First-principles data

| Formula | Space group | Functional | Result | measured |
|---|---|---|---|---|
| K2CoCl4 | P21/m | r2SCAN+U+rVV10 | volume 28 Å³ per atom | K2CoCl4 (P21/c): volume = 28.35 Å³/atom (diffraction) |
| CrHfSnO₆ | P3̄1c, no. 163 | r2SCAN with spin–orbit coupling | orbital moments (spins along c, Cr) -0.023 μB; orbital moments (spins along [1 −1 0], Cr) -0.037 μB | - |
| NiRh2Al3 | P4/mmm | DFT (r2SCAN) | mean Bader charge (Ni) -1.70 e; mean Bader charge (Rh) -2.15 e; mean Bader charge (Al) 2.00 e | - |
| V₂CrPd₈ | C2/m, no. 12 | DFT (r2SCAN) | site moments (V) -1.54 μB; site moments (Cr) 3.40 μB | - |
| EuPdIn₄ | Cmcm, no. 63 | DFT (r2SCAN) | elastic constant (C44) 26.6 GPa; elastic constant (C55) 45.4 GPa; elastic constant (C66) 27.7 GPa | - |
| LiEuO₂ | Pnma, no. 62 | DFT (r2SCAN) | electrons per atom (filled shells, Eu 5d) 1.2; band centre from the valence band top (filled shells, Eu 5d) -3.00 eV; electrons per atom (filled shells, Eu 4f) 6.2; band centre from the valence band top (filled shells, Eu 4f) -1.18 eV; electrons per atom (filled shells, O 2p) 5.0; band centre from the valence band top (filled shells, O 2p) -2.46 eV | - |
| Ca₃Cu₆Ga₅ | Immm, no. 71 | DFT (r2SCAN) | permittivity at 633 nm (ε1) -9.7; permittivity at 633 nm (ε2) 15 | - |
| Fe₂Ti₃Nb(PO₄)₆ | P1, no. 1 | r2SCAN+U | magnetic moment 0.0 μB per atom | - |
| ordered LiSr₀.₅Ca₀.₅Sb | P3̄m1, no. 164 | hybrid DFT (HSE06) | calculated least direct gap 1.65 eV; calculated band gap with spin-orbit coupling 0.84 eV; calculated least direct gap with spin-orbit coupling 1.50 eV | - |
| MgHfPt | Pnma | DFT (r2SCAN) | mean Bader basin volume (Mg) 6.2 Å³; mean Bader basin volume (Hf) 15.4 Å³; mean Bader basin volume (Pt) 34.9 Å³ | - |
| Ru3(CO)6Cl6·8H2O | P-1 | r2SCAN+rVV10 | electrons per atom (filled shells, Ru 4d) 6.8; band centre from the valence band top (filled shells, Ru 4d) -4.21 eV; electrons per atom (filled shells, H 1s) 0.4; band centre from the valence band top (filled shells, H 1s) -9.95 eV; electrons per atom (filled shells, C 2p) 2.0; band centre from the valence band top (filled shells, C 2p) -8.68 eV | - |
| Ti4CuAg | P4/mmm | DFT (r2SCAN) | field gradient Vzz (Cu) -4.32 ×10²¹ V/m²; field gradient's asymmetry (Cu) 0.00; quadrupole coupling size (Cu) 23.0 MHz; highest NQR line (Cu) 11.5 MHz; field gradient Vzz (Ag) -4.82 ×10²¹ V/m²; field gradient's asymmetry (Ag) 0.00 | - |
| TiPtAuAl | F-43m | DFT (r2SCAN) | volume 16 Å³ per atom | - |
| La₇AsP₅ | Cmcm, no. 63 | r2SCAN+rVV10 | mean Bader charge (La) 1.54 e; mean Bader charge (As) -1.81 e; mean Bader charge (P) -1.79 e | - |
| Ta₄BTe₅ | C2/m, no. 12 | DFT (r2SCAN) | nearest neighbours (Ta–B) 2.17 Å; nearest neighbours (Ta–Te) 2.76 Å | - |
| V₄InC₂S | P6̄m2, no. 187 | DFT (r2SCAN) | reflectance (450 nm) 51 %; reflectance (550 nm) 48 %; reflectance (633 nm) 52 %; reflectance (650 nm) 52 % | - |